DFT results

| Formula | Space group | Case | Functional | Remark | Result | expt. |
|---|---|---|---|---|---|---|
| PbPt7 | Fm-3m | - | PBEsol | - | VRH Poisson's ratio 0.400; polycrystalline longitudinal elastic wave velocity vl 3.885 km/s; speed of sound (shear waves, polycrystal) 1.586 km/s; Debye temperature ΘD from the average sound velocity 212.5 K | - |
| ordered Ga0.625Al0.375Se0.625S0.375 | P3m1 | - | r2SCAN+D3(BJ) | - | computed direct gap Eg,dir 1.836 eV | - |
| CsNa2NbSe4 | I-42m | - | PET-MAD-S 1.6+D3(BJ) (machine-learned potential) | - | elastic stiffness constant C44 3.92 GPa; VRH Poisson's ratio 0.386; polycrystalline longitudinal elastic wave velocity vl 2.702 km/s; speed of sound (shear waves, polycrystal) 1.163 km/s; Debye temperature ΘD from the average sound velocity 122.9 K | - |
| NbSe8Zr3 | P-6m2 | - | r2SCAN+D3(BJ) | - | mean atomic volume 24.3 Å3/atom | - |
| Cs3NaAu2Sb2 | Pm | - | PBEsol | - | minimum optical phonon frequency ω_min at the Γ point (imaginary modes negative) 33.50 cm⁻¹ | - |
| Ge2Ni2Yb | I4/mmm | uniaxially strained by +3% along [001] | r2SCAN | - | a 3.973 Å; c-axis length 10.13 Å; density 9.054 g/cm^3; mean distance to the closest neighbouring atom 2.487 Å; distance from nickel to the closest atom in its first coordination shell 2.335 Å; d_max from Ni to its first coordination shell 2.335 Å | unstrained Ge2Ni2Yb (CeAl2Ga2 type, I4/mmm): a = 4.001, c = 9.733 Å |
| Al4IrPt3Sr2 | P-4m2 | - | HSE06 | - | computed energy band gap 0.00 eV | - |
| Zr3PO | R3 | R3 order with 62% unlike pairs | SevenNet-l3i5 (machine-learned potential) | - | mean atomic volume 17.7 Å3/atom | - |
| CoNi8 | I4/mmm | - | OFR2 | - | DOS within ~0.2 eV of EF 1.257 states/eV per atom; electron spin polarization in an energy window around EF -74.43 %; largest single-site spin moment (m_max) 1.812 μB | - |
| CsInMo2O8 | P-3m1 | uniaxially strained by -2.4% along [11-20] | r2SCAN | - | E(ε) − E(0) 2.309 meV atom⁻¹; σ_uniaxial (tensile > 0) -1.424 GPa | - |
| MgSn3Sr2 | Cm | - | r2SCAN | - | Debye temperature ΘD from the average sound velocity 194.8 K | - |
| Ga3Al2P4As | R3m | - | MS1 | - | average electron effective mass 0.37 m0 | - |
| AuS2V | R-3m | at 15 GPa | PET-MAD-S 1.6 (machine-learned potential) | - | mean atomic volume 15.3 Å3/atom | AuS2V (P63/mmc) at ambient pressure: volume = 16.49 Å³/atom (diffraction) |
| Ca2O3Zn | P-3m1 | - | LDA+U | doubtful | hole effective mass (harmonic mean over directions) 0.924 m0 | - |
| Co2CrNPd | P4/mmm | - | HSE06 | - | DOS within ~0.2 eV of EF 0.274 states/eV per atom; electron spin polarization in an energy window around EF -12.99 %; largest single-site spin moment (m_max) 2.836 μB | - |
| W | Im-3m | - | LDA | - | mean atomic volume 15.4 Å3/atom | volume = 15.85 Å³/atom (298 K, diffraction) |
| Pt3W | R-3m | - | r2SCAN+rVV10 | doubtful | Fermi-surface average of vF 5.602 10⁵ m/s | - |
| CaAg6Ge2 | P4/mmm | - | MACE-MPA-0 (machine-learned potential) | without LO-TO splitting | highest phonon wavenumber at q = 0 (without LO–TO splitting) 224 cm⁻¹ | - |
| A15 V3Au | Pm-3n | - | MS-PBEl | - | computed energy band gap 0.00 eV | band gap = 0 eV (A15, a metal, no gap) |
| AgInS2 | Amm2 | - | r2SCAN | - | mean atomic volume 24.8 Å3/atom | AgInS2 (R-3m): volume = 19.76 Å³/atom (diffraction) |
| BF2KMg2O3 | R32 | - | PBEsol | - | hole effective mass (harmonic mean over directions) 3.501 m0 | - |
| CuGe2La2Ni | P-6m2 | biaxially strained by +2% in the (0001) plane | PBEsol | - | a 4.244 Å; c-axis length 8.173 Å; density 7.103 g/cm^3; mean distance to the closest neighbouring atom 2.685 Å; distance from germanium to the closest atom in its first coordination shell 2.450 Å; d_max from Ge to its first coordination shell 2.450 Å | - |
| AsIn6P3Sb2 | P3m1 | uniaxially strained by +1% along [0001] | r2SCAN | - | mean atomic volume 29.4 Å3/atom | - |
| AlAu2Zr | P63/mmc | - | EAM (force field) | - | minimum optical phonon frequency ω_min at the Γ point (imaginary modes negative) 39.95 cm⁻¹ | - |
| ordered Hf0.5Ti0.5Ag5 | I4/mmm | uniaxial strain ∥ [001]: +1%, transverse dimensions constant | PBEsol | - | computed energy band gap 0.00 eV | - |
| Co5Fe5NiPt | Imm2 | biaxially strained by +0.5% in the (001) plane | PBEsol | - | DOS within ~0.4 eV of EF 0.865 states/eV per atom; electron spin polarization in an energy window around EF -59.29 %; largest single-site spin moment (m_max) 2.879 μB; E(ε) − E(0) 0.184 meV atom⁻¹; mean biaxial stress (tension positive) 0.508 GPa | - |
| Al2Ba3In4 | C2/m | at 6 GPa | PBEsol | - | computed energy band gap 0.00 eV | - |
| GaMnNi6 | P4/mmm | uniaxial strain ∥ [001]: -2.4%, transverse dimensions constant | WC | - | DOS within ~0.2 eV of EF 0.914 states/eV per atom; electron spin polarization in an energy window around EF -15.76 %; largest single-site spin moment (m_max) 2.901 μB | - |
| CNi3 | Pnma | - | PBEsol | - | enthalpy of formation 0.04 eV/atom | CNi3 (R-3c): formation enthalpy = 38.5 kJ/mol (298 K) |
| Fe2Ir5Si | Pbam | - | HSE06 | not the ground state | DOS within ~0.4 eV of EF 0.294 states/eV per atom; electron spin polarization in an energy window around EF 27.04 %; largest single-site spin moment (m_max) 3.719 μB | - |
| CrFeIr2 | Pmmm | - | PBEsol | - | Debye temperature ΘD from the average sound velocity 462.2 K | - |
| BaRh3Zn2 | P6/mmm | biaxially strained by -2.4% in the (0001) plane | HSE06 | - | computed energy band gap 0.00 eV | - |